First-principles data

MoSe2, sheet, +2.4% uniaxial strain in its plane, at right angles to a shortest lattice vector; PBEsol; orientationally averaged effective hole mass (harmonic average): 0.622 m0; energy difference ΔE with respect to the unstrained lattice: 5.905 meV atom⁻¹; uniaxial membrane stress (negative in compression): 2.537 N/m
SnV6Sb (Pm-3, no. 200); PBE; cell volume per atom: 15.1 Å3/atom
VY2PO8 (I-4m2, no. 119), (001) biaxial strain, ε = -3%; PBEsol; theoretical Eg (direct): 3.019 eV
Pb2Ge5Si5 (Pm); MACE-MPA-0 (machine-learned potential); shear modulus (VRH average): 26.30 GPa; polycrystalline Young's modulus (Hill): 69.13 GPa
Mn2FePtZn4 (Pmmm); r2SCAN; cell volume per atom: 13.8 Å3/atom
Cu6FeGeS8 (F-43m), -2.4% biaxial strain in the (001) plane; PET-OMat-S (machine-learned potential); cell volume per atom: 17.6 Å3/atom
AlGa3N2AsP (Cm, no. 8); r2SCAN (remark: doubtful); near-Fermi-level density of states (DOS, window half-width ≈ 0.2 eV): 0.055 states/eV per atom
WMoSe4 (P21/m), +2.4% uniaxial strain along [100]; LDA; theoretical electronic band gap: 0.00 eV [measured: Mo0.5W0.5Se2 (monolayer, P63/mmc): optical gap = 1.57 eV (monolayer, 300 K, photoluminescence)]
AlCuRu (F-43m, no. 216), (111) biaxial strain, ε = +1.5%; PBE; energy difference ΔE with respect to the unstrained lattice: 1.646 meV atom⁻¹; average in-plane stress (σxx + σyy)/2 (tensile > 0): 1.148 GPa
Sn2GeSiO8 (I-4); MACE-MPA-0 (machine-learned potential); shear modulus (VRH average): 48.83 GPa; polycrystalline Young's modulus (Hill): 135.0 GPa; c11: 358.8 GPa; c12: 202.7 GPa; c13: 131.9 GPa; c33: 196.9 GPa
Sb2FeGaO6 (R3); r2SCAN; magnetization M: 0.50 μ_B/atom
NbLaSn2O6 (Fm-3m, no. 225); SevenNet-l3i5 (machine-learned potential); lowest zone-centre optic mode frequency (negative when imaginary): -234.8 cm-1
MoWS2Se2 (P-6m2, no. 187), (0001) biaxial strain, ε = -4.5%; PBE+D3(BJ); lowest zone-centre optic mode frequency (negative when imaginary): 32.43 cm-1; mean electronic dielectric constant ε∞: 13.52; orientationally averaged refractive index in the long-wavelength limit: 3.677
ZnCdSeTe (R3m, no. 160), +1.5% [1-100] uniaxial strain; LDA (remark: without LO-TO splitting); highest Γ-point phonon frequency: 217 cm-1
V4S7Se (R3m, no. 160), at the lattice parameters of Hf4S7Se; PBE; magnetization M: 0.33 μ_B/atom
Bi4PO4Cl (C2/m, no. 12), (001) biaxial strain, ε = -1%; PBE; cell volume per atom: 19.2 Å3/atom
SnZrPb2O6 (Amm2, no. 38), (100) biaxial strain, ε = -0.75%; PBEsol; cell volume per atom: 13.9 Å3/atom
AlInPAs (R3m, no. 160); PET-MAD-S 1.6 (machine-learned potential); cell volume per atom: 24.3 Å3/atom
Cr5B3 (I4/mcm); PBEsol; near-Fermi-level density of states (DOS, window half-width ≈ 0.4 eV): 0.779 states/eV per atom
Hg2Cd2Cl3I5 (Pmm2, no. 25), (001) biaxial strain, ε = +3%; PBE+D3(BJ); theoretical Eg (direct): 1.140 eV
Si6CSn5 (Cm, no. 8), -1.2% [100] uniaxial strain; PBE; a-axis length: 16.81 Å; b: 3.194 Å; c-axis length: 9.923 Å; mass per unit volume: 4.831 g/cc; average nearest-neighbor distance: 2.356 Å; smallest first-neighbour distance of tin: 2.332 Å
Al3NP2 (P3m1, no. 156); PBEsol; lowest zone-centre optic mode frequency (negative when imaginary): 86.70 cm-1
NbTe2, sheet; PBEsol; average nearest-neighbor distance: 2.781 Å; vertical height h between the lowest and highest atoms: 3.682 Å; a-axis length: 3.611 Å; ⟨dNN⟩ (Te site, 3-fold coordination): 2.781 Å
AlGa3O6 (R3, no. 146), +1.5% [0001] uniaxial strain; HSE06@PBE; theoretical Eg (direct): 5.105 eV [measured: Al0.5Ga1.5O3 (alloy, monoclinic beta, C2/m): band gap = 5.15 eV (film, XPS energy loss onset)]
InTe (R3m, no. 160); PBE+D3(BJ) (remark: without LO-TO splitting); highest Γ-point phonon frequency: 201 cm-1
Ta2CSi (R-3m); LDA; near-Fermi-level density of states (DOS, window half-width ≈ 0.2 eV): 0.645 states/eV per atom; mean Fermi velocity ⟨vF⟩: 5.250 10⁵ m/s
spinel Sc2ZnO4; MACE-MPA-0 (machine-learned potential); incompressibility: 158 GPa
Mg3SSe2 (P3m1); PBE; lowest zone-centre optic mode frequency (negative when imaginary): 49.57 cm-1; mean electronic dielectric constant ε∞: 4.450
Zr2ScKO6 (I-42m, no. 121); PBEsol; cell volume per atom: 12.7 Å3/atom
periclase (MgO), -1.6% [111] uniaxial strain; rigid-ion Morse (force field); cell volume per atom: 9.5 Å3/atom [measured: unstrained MgO (Fm-3m): volume = 9.34 Å³/atom (300 K, diffraction)]
NiCoRu2 (Pmm2, no. 25); PBEsol; formation energy per atom: 0.12 eV per atom
WHfO4 (Cmmm, no. 65), at the lattice parameters of HfVO4; PBEsol; near-Fermi-level density of states (DOS, window half-width ≈ 0.2 eV): 0.681 states/eV per atom